Computed values

* B2Mg2MnPt5 (P4/mbm): PBE formation energy from the elements -0.51 eV/atom
* HfZrO4 (P21/c): PBE (remark: doubtful: it includes the strain energy of another functional's geometry) formation energy from the elements -3.48 eV/atom
* ordered Cd0.5Zn0.5GeO3 (R3): r2SCAN (remark: doubtful: it includes the strain energy of another functional's geometry) formation energy from the elements -1.71 eV/atom
* rock-salt PSc: PBE formation energy from the elements -1.51 eV/atom; vs measured: formation enthalpy -343 kJ/mol, or -1.78 eV/atom (298 K, Knudsen effusion at 1767-2209 K)
* NbNiAl2 (I-4m2): PBE formation energy from the elements -0.27 eV/atom
* AlB3N2P2 (Pmm2): MACE-MPA-0+D3(BJ) (machine-learned potential) formation energy from the elements -0.19 eV/atom
* Al2CoCu (P4/mmm): LDA formation energy from the elements -0.46 eV/atom
* ordered AlSe0.875S0.125 (P3m1): LDA formation energy from the elements -0.75 eV/atom
* Ge3NiSi3Ti5 (Imm2): LDA (remark: doubtful: it includes the strain energy of another functional's geometry) formation energy from the elements -0.44 eV/atom
* CaGa2 (P6/mmm), started as P-3m1: r2SCAN (remark: doubtful: it includes the strain energy of another functional's geometry) formation energy from the elements -0.54 eV/atom; vs measured: CaGa2 (P63/mmc): formation enthalpy -116 kJ/mol (give or take 0.05, at 298 K, by liquid-gallium solution calorimetry)
* HgKNaTe2 (P-4m2): PET-OMAD-S (machine-learned potential) formation energy from the elements -0.44 eV/atom
* ordered In0.2Ga0.4Al0.4P (R3m): PBEsol formation energy from the elements -0.41 eV/atom